In6S7 (No. 11), -2.25% biaxial strain parallel to (010) by PET-OMat-S (machine-learned potential) => volume 23 Å³ per atom; vs expt.: unstrained In6S7 (P21/m): volume = 22.86 Å³/atom (diffraction)
LiSbO3 (No. 167) by PBEsol+U => volume 10 Å³ per atom; vs expt.: LiSbO3 (Pnna): volume = 10.78 Å³/atom (diffraction)